crystal	symmetry	system	method	remark	highest Γ-point phonon frequency [cm-1]	experiment
η-AuSn$_{4}$	No. 68	+1.6% [100] uniaxial strain, lateral dimensions fixed	r²SCAN	without LO-TO splitting	130	-
InGa$_{3}$P$_{3}$As	No. 160	-0.5% equibiaxial strain in (0001)	GFN1-xTB (tight binding)	without LO-TO splitting	346	-
BeZn$_{3}$Te$_{4}$	No. 121	-	r²SCAN	without LO-TO splitting	428	-
AgLi$_{2}$PS$_{4}$	No. 121	-	r²SCAN	without LO-TO splitting	526	-
Hg$_{2}$SnGeAs$_{4}$	No. 82	-	SevenNet-0 (machine-learned potential)	without LO-TO splitting	205	-
CdZnIn4O8	R3m	-0.8% biaxial strain in the (0001) plane	MACE-MPA-0 (machine-learned potential)	without LO-TO splitting	598	-
MoPAs	No. 36	-0.75% equibiaxial strain in (001)	MACE-MPA-0 (machine-learned potential)	without LO-TO splitting	377	-
Hf4AlC2Se	P-6m2	-	PBEsol	without LO-TO splitting	603	-
monoclinic As$_{2}$Se$_{3}$	No. 14	+1.5% equibiaxial strain in (010)	r2SCAN+D3(BJ)	without LO-TO splitting	283	-
HfTiN$_{2}$O	No. 107	+1.6% equibiaxial strain in (110)	PBEsol	without LO-TO splitting	767	-
InGa$_{3}$N$_{2}$As$_{2}$	No. 156	-	r²SCAN	without LO-TO splitting	614	-
Cr$_{2}$MoVN$_{4}$	No. 156	+2.4% equibiaxial strain in (0001), other strain components zero	PBEsol	without LO-TO splitting	602	-
Sc$_{2}$SiGeO$_{7}$	No. 8	-0.75% equibiaxial strain in (001)	PBEsol	without LO-TO splitting	1071	-
Ti4MoWAl6	C2/m	-	PBEsol	without LO-TO splitting	365	-
CuCdGaS$_{3}$	No. 8	-1.5% equibiaxial strain in (001)	r²SCAN	without LO-TO splitting	374	-
AuCd2InS4	I-42m	-	SevenNet-0 (machine-learned potential)	without LO-TO splitting	267	-
CaPb$_{2}$SnTe$_{4}$	No. 123	-	r²SCAN	without LO-TO splitting	147	-
TiTaWPt	F-43m	-	PET-MAD-S 1.6 (machine-learned potential)	without LO-TO splitting	240	-
NiNb$_{2}$O$_{6}$	No. 12	-	CHGNet 0.3.0 (machine-learned potential)	without LO-TO splitting	802	NiNb2O6 (columbite, orthorhombic, Pbcn): highest zone-centre phonon = 882 cm⁻¹ (powder, 300 K, micro-Raman)
Sc$_{2}$Se$_{3}$	No. 71	+1% [010] uniaxial strain, lateral dimensions fixed	r²SCAN	without LO-TO splitting	281	-
LiRh2Al	Fm-3m	on the lattice of MnRh2Al	PET-OMat-S (machine-learned potential)	without LO-TO splitting	411	-
TiSn$_{2}$Se$_{6}$	No. 12	under uniaxial strain of -1.2% in the [010] direction	rVV10	without LO-TO splitting	243	-
Ca$_{2}$LaTaO$_{6}$	No. 148	keeping the Sr$_{2}$LaTaO$_{6}$ lattice	r²SCAN	without LO-TO splitting	723	-
AgCu8	I4/mmm	-	PBEsol	without LO-TO splitting	235	-